Calculated properties

- LiHf2Cl6 in P-31m, P = 2 GPa: r2SCAN lattice constant a 5.937 Å, lattice constant c 6.072 Å, ρ 5.167 g cm⁻³, average distance from each atom to its closest neighbor 2.464 Å, shortest Li–X distance (X in the first shell) 2.447 Å, longest center-to-vertex distance in the Li coordination polyhedron 2.447 Å
- Ga2Al4Sb3As3 in P3m1: r2SCAN lattice constant a 4.170 Å, lattice constant c 20.67 Å, ρ 4.468 g cm⁻³, average distance from each atom to its closest neighbor 2.525 Å
- TiAlCr2N4 in Pmm2, P = 4.5 GPa: r2SCAN lattice constant a 2.933 Å, length of lattice vector b 4.142 Å, lattice constant c 5.818 Å, ρ 5.517 g cm⁻³, average distance from each atom to its closest neighbor 2.041 Å, avg. NN distance at the Al site (6 neighbors) 2.040 Å
- In3Ga2BSb6 in P3m1, biaxially strained by -2% in the (11-20) plane: r2SCAN lattice constant a 4.347 Å, lattice constant c 21.29 Å, ρ 5.741 g cm⁻³, average distance from each atom to its closest neighbor 2.593 Å, shortest In–X distance (X in the first shell) 2.739 Å, longest center-to-vertex distance in the In coordination polyhedron 2.785 Å
- barium metasilicate (BaSiO3) in P212121, P = 3 GPa: r2SCAN lattice constant a 4.544 Å, length of lattice vector b 5.559 Å, lattice constant c 12.15 Å, ρ 4.619 g cm⁻³, average distance from each atom to its closest neighbor 1.808 Å, shortest Ba–X distance (X in the first shell) 2.587 Å [measured: BaSiO3 (P212121): a = 4.58, b = 5.611, c = 12.431 Å (XRD, on the paper's own axes); BaSiO3 (orthorhombic, P212121) at ambient pressure: density 4.399 g/cm³ (298 K)]
- TiAu6Sn in C2/m, biaxially strained by +2.25% in the (001) plane: r2SCAN lattice constant a 9.314 Å, length of lattice vector b 4.275 Å, lattice constant c 8.131 Å, ρ 15.43 g cm⁻³, average distance from each atom to its closest neighbor 2.828 Å, shortest Au–X distance (X in the first shell) 2.801 Å
- chalcopyrite silver gallium diselenide, P = 4 GPa: HSE06 lattice constant a 5.922 Å, lattice constant c 10.75 Å, ρ 5.914 g cm⁻³, average distance from each atom to its closest neighbor 2.438 Å, shortest Ag–X distance (X in the first shell) 2.600 Å, longest center-to-vertex distance in the Ag coordination polyhedron 2.600 Å [measured: AgGaSe2 (chalcopyrite, I-42d) at ambient pressure: a = 5.985, c = 10.9 Å (298 K), density 5.84 g/cm³ (X-ray)]
- Fe2Pd2Ni5 in C2/m, biaxially strained by -1.5% in the (010) plane: PBEsol lattice constant a 10.60 Å, length of lattice vector b 3.640 Å, lattice constant c 5.655 Å, ρ 9.907 g cm⁻³, average distance from each atom to its closest neighbor 2.429 Å, shortest Fe–X distance (X in the first shell) 2.384 Å
- C2N4O4S3 in C2/c: HSE06+D3 lattice constant a 14.39 Å, length of lattice vector b 8.444 Å, lattice constant c 8.608 Å, ρ 1.953 g cm⁻³, average distance from each atom to its closest neighbor 1.370 Å, conventional unit-cell parameter β 128.6 deg [measured: b = 8.436 Å (single crystal, 293 K, single-crystal X-ray diffraction, on the paper's own axes)]
- Cu4Zn2SnGeSe8 in C2, P = 0.5 GPa: HSE06 (remark: doubtful: the cell may not be fully relaxed) lattice constant a 8.016 Å, length of lattice vector b 11.24 Å, lattice constant c 8.022 Å, ρ 5.550 g cm⁻³, average distance from each atom to its closest neighbor 2.426 Å, volumetric strain -0.951 %
- La2PdAuAg4 in P1: r2SCAN lattice constant a 5.396 Å, length of lattice vector b 5.397 Å, lattice constant c 5.973 Å, ρ 9.774 g cm⁻³, average distance from each atom to its closest neighbor 2.896 Å
- TiPt3S3Te4Se in Cm, biaxially strained by +2.4% in the (100) plane: r²SCAN+D3(BJ) lattice constant a 22.87 Å, length of lattice vector b 3.834 Å, lattice constant c 6.472 Å, ρ 7.867 g cm⁻³, average distance from each atom to its closest neighbor 2.512 Å, shortest S–X distance (X in the first shell) 2.374 Å
- SrRuO3 in Imma: r2SCAN lattice constant a 5.535 Å, length of lattice vector b 7.825 Å, lattice constant c 5.630 Å, ρ 6.447 g cm⁻³, average distance from each atom to its closest neighbor 2.088 Å, shortest Ru–X distance (X in the first shell) 1.987 Å [measured: SrRuO3 (orthorhombic, Pnma): density 6.484 g/cm³]
- Nb2Re2S5Te3 in P3m1, biaxially strained by +1% in the (0001) plane: r²SCAN+D3(BJ) lattice constant a 3.406 Å, lattice constant c 24.94 Å, ρ 7.300 g cm⁻³, average distance from each atom to its closest neighbor 2.537 Å, shortest Re–X distance (X in the first shell) 2.387 Å, longest center-to-vertex distance in the Re coordination polyhedron 2.688 Å
- LaRu2GeSi in I4mm: PBEsol lattice constant a 4.231 Å, lattice constant c 9.956 Å, ρ 8.233 g cm⁻³, average distance from each atom to its closest neighbor 2.553 Å
- La3IrNi2Pb3 in P-62m, biaxially strained by -1.5% in the (0001) plane: r2SCAN lattice constant a 7.503 Å, lattice constant c 4.283 Å, ρ 10.72 g cm⁻³, average distance from each atom to its closest neighbor 2.913 Å, shortest Ir–X distance (X in the first shell) 2.892 Å, longest center-to-vertex distance in the Ir coordination polyhedron 3.073 Å
- 1T-VS2 in P-3m1: r²SCAN+D3(BJ) lattice constant a 3.177 Å, lattice constant c 5.778 Å, ρ 3.784 g cm⁻³, average distance from each atom to its closest neighbor 2.335 Å, shortest V–X distance (X in the first shell) 2.335 Å, longest center-to-vertex distance in the V coordination polyhedron 2.335 Å [measured: a = 3.23 Å]
- ruthenium tetraoxide (RuO4) in C2/c, P = 1 GPa: HSE06+D3 lattice constant a 9.185 Å, length of lattice vector b 4.393 Å, lattice constant c 8.404 Å, ρ 3.620 g cm⁻³, average distance from each atom to its closest neighbor 1.669 Å, shortest Ru–X distance (X in the first shell) 1.669 Å [measured: RuO4 (monoclinic, C2/c) at ambient pressure: density 3.29 g/cm³ (relative density)]
- Cs4Ag2PAs in Amm2, biaxially strained by +0.8% in the (100) plane: HSE06 lattice constant a 6.452 Å, length of lattice vector b 11.20 Å, lattice constant c 8.202 Å, ρ 4.782 g cm⁻³, average distance from each atom to its closest neighbor 3.123 Å, shortest Cs–X distance (X in the first shell) 3.767 Å
- BSe in R-3m, at 4 GPa: HSE06+D3 lattice constant a 3.201 Å, lattice constant c 20.06 Å, ρ 5.025 g cm⁻³, average distance from each atom to its closest neighbor 1.866 Å, shortest Se–X distance (X in the first shell) 2.059 Å, longest center-to-vertex distance in the Se coordination polyhedron 2.059 Å
- Ba2PtCu in R3m: r2SCAN lattice constant a 4.497 Å, lattice constant c 25.34 Å, ρ 5.987 g cm⁻³, average distance from each atom to its closest neighbor 2.940 Å, shortest Pt–X distance (X in the first shell) 2.596 Å, longest center-to-vertex distance in the Pt coordination polyhedron 2.596 Å
- Cs2CrBr6 in Fm-3m: r2SCAN lattice constant a 10.72 Å, ρ 4.293 g cm⁻³, average distance from each atom to its closest neighbor 2.789 Å, shortest Cr–X distance (X in the first shell) 2.501 Å, longest center-to-vertex distance in the Cr coordination polyhedron 2.501 Å
- 2H-tungsten(IV) sulfide in P63/mmc: HSE06+D3 lattice constant a 3.143 Å, lattice constant c 12.60 Å, ρ 7.639 g cm⁻³, average distance from each atom to its closest neighbor 2.391 Å, shortest W–X distance (X in the first shell) 2.391 Å, longest center-to-vertex distance in the W coordination polyhedron 2.391 Å [measured: a = 3.154, c = 12.362 Å (tungstenite), density 7.4 g/cm³]
- molybdenum oxide dibromide (MoOBr2) in C2/m, biaxially strained by +1.2% in the (100) plane: r²SCAN+rVV10 lattice constant a 13.73 Å, length of lattice vector b 3.811 Å, lattice constant c 6.903 Å, ρ 5.190 g cm⁻³, average distance from each atom to its closest neighbor 2.247 Å, shortest O–X distance (X in the first shell) 1.906 Å